Simulation summary

* Co2 Fe3 Sn3 (R3m, no. 160), under an applied pressure of 3 GPa: r²SCAN electronic density of states near the Fermi level (within about 0.2 eV) 0.750 states/eV per atom, spin polarization near the Fermi level -42.88 %, highest spin magnetic moment among all atomic sites 2.926 μB
* Cu2 Fe1 (P2<sub>1</sub>/m, no. 11): r²SCAN (remark: not the ground state; doubtful: it includes the strain energy of another functional's geometry) heat of formation 0.22 eV atom⁻¹
* C<sub>6</sub>H<sub>6</sub>O<sub>7</sub> (P2<sub>1</sub>2<sub>1</sub>2<sub>1</sub>, no. 19), under an applied pressure of 1.5 GPa: DFT-LDA calculated minimum direct band gap 4.258 eV
* barium molybdate (I4<sub>1</sub>/a, no. 88), under an applied pressure of 16 GPa: HSE V/N 14.1 Å3/atom
* Tl2Ga2S3Se (R3m): r2SCAN+D3(BJ) calculated minimum direct band gap 0.426 eV
* Ti (Pm-3n): DFT-LDA calculated energy band gap 0.00 eV [experimental value: Ti (P63/mmc): band gap = 0 eV (a metal, no gap)]
* TiMoNiRu5 (Pmm2): r²SCAN electronic density of states near the Fermi level (within about 0.2 eV) 0.845 states/eV per atom
* monoclinic molybdenum ditelluride, applied [001]–[010] shear of +1.12%: rev-vdW-DF2 calculated energy band gap 0.00 eV [experimental value: MoTe2 (1T', P21/m): optical gap = 0.06 eV (monolayer, mechanically exfoliated, approximate, FTIR absorption)]
* nitinol (P4/nmm, no. 129): HSE (remark: doubtful: it includes the strain energy of another functional's geometry) heat of formation -0.26 eV atom⁻¹ [experimental value: TiNi (phase not stated): formation enthalpy = -15.9 kcal/mol (298 K)]
* Cs1 I6 Rb1 Sn1 (I-4m2, no. 119): LAK (remark: doubtful) V/N 45.6 Å3/atom
* Co1 Fe5 Mn1 Pt1 (Amm2, no. 38): r²SCAN electronic density of states near the Fermi level (within about 0.2 eV) 0.410 states/eV per atom, spin polarization near the Fermi level -30.07 %, highest spin magnetic moment among all atomic sites 3.263 μB
* Ge5 Rh10 Ti1 (Pm, no. 6): HSE V/N 13.9 Å3/atom
* Ag1 Pd2 Zr1 (P6<sub>3</sub>/mmc, no. 194): PET-OMAD-S (machine-learned potential) bulk modulus K 152 GPa
* Co5 Fe4 (I4/mmm, no. 139): GAM net spin moment 2.31 Bohr magnetons per atom
* Al4 Hf2 Y1 (I4/mmm, no. 139): PBEsol+SOC electronic density of states near the Fermi level (within about 0.2 eV) 0.819 states/eV per atom
* indium niobate (P2/c, no. 13), +2% biaxial strain in (001), no Poisson relaxation: GLLB-SC calculated energy band gap 5.57 eV
* C5 Fe1 O5 (C2/c, no. 15), under an applied pressure of 1 GPa: HSE06+D3 calculated energy band gap 4.82 eV
* Co1 V7 (I4/mmm, no. 139): DFT-LDA electronic density of states near the Fermi level (within about 0.2 eV) 0.920 states/eV per atom
* Sb2 Te3 Y2 (R-3m, no. 166): r2SCAN+rVV10 electronic density of states near the Fermi level (within about 0.2 eV) 0.955 states/eV per atom, second-order elastic constant C<sub>11</sub> 34.65 GPa, second-order elastic constant C<sub>12</sub> 32.34 GPa, second-order elastic constant C<sub>13</sub> 1.46 GPa, second-order elastic constant C<sub>33</sub> 26.14 GPa, second-order elastic constant C<sub>44</sub> 4.46 GPa
* In5 Ti1 Zr4 (P4/mmm, no. 123): HSE electronic density of states near the Fermi level (within about 0.2 eV) 0.462 states/eV per atom
* Au7Ag2 (P-31m): MACE-MPA-0 (machine-learned potential) heat of formation -0.03 eV atom⁻¹
* post-perovskite ferric oxide (Cmcm, no. 63), -0.8% equibiaxial strain in (001): MACE-MPA-0 (machine-learned potential) strain energy per atom 1.347 meV/atom, average in-plane stress (tensile positive) -2.694 GPa
* cubic antiperovskite Ca<sub>3</sub>GeO (Pm-3m, no. 221): B1WC calculated minimum direct band gap 0.635 eV [experimental value: Ca3GeO (Imma): optical gap = 0.8 eV (from a Tauc plot for a direct gap, at room temperature, by diffuse reflectance, on a pressed powder)]
* TiPt5P (P4/mmm), +2% biaxial strain in the (001) plane: OFR2 V/N 15.3 Å3/atom